DFT results

| compound | space group | method | shear modulus G [GPa] | Young's modulus [GPa] | experiment |
|---|---|---|---|---|---|
| LiNi₂Si | Fm3̄m, no. 225 | DFT (r2SCAN) | 69 | 182 | - |
| CaCu2Ge2 | I4/mmm | DFT (r2SCAN) | 46 | 117 | - |
| Eu₂Ni₃Ir | P6₃/mmc, no. 194 | DFT (r2SCAN) | 49 | 130 | - |
| CsNbTeO₆ | Imma, no. 74 | DFT (r2SCAN) | 93 | 224 | - |
| half-Heusler ScNiSb | - | DFT (r2SCAN) | 74 | 183 | - |
| A15 V₃Si | Pm3̄n, no. 223 | DFT (PBE) | 50.3 | 139 | Young's modulus = 213 GPa (ultrasonic) |
| TlBiCd₃Te₅ | R3m, no. 160 | r2SCAN+rVV10 | 12.5 | 33.8 | - |
| CaAu₂Ge₂ | I4/mmm, no. 139 | DFT (r2SCAN) | 21 | 59 | - |
| Heusler Pd₂ZrAl | Fm3̄m, no. 225 | DFT (r2SCAN) | 8 | 22 | - |
| YThBi | P4/nmm, no. 129 | r2SCAN+rVV10 | 32 | 84 | - |
| Ca2Au2Ge | C2/c | DFT (r2SCAN) | 21 | 57 | - |
| Zn₂Be₃Si₅N₁₀ | P1, no. 1 | DFT (r2SCAN) | 155 | 377 | - |
| NaO₃ | Imm2, no. 44 | DFT (r2SCAN) | 12 | 33 | - |
| Rh₂BiSb | Pmn2₁, no. 31 | DFT (r2SCAN) | 52 | 139 | - |
| Nb3Os5H2 | Cmmm | DFT (r2SCAN) | 123 | 324 | - |
| orthorhombic BaCeO₃ | Pnma, no. 62 | DFT (r2SCAN) | 51 | 134 | - |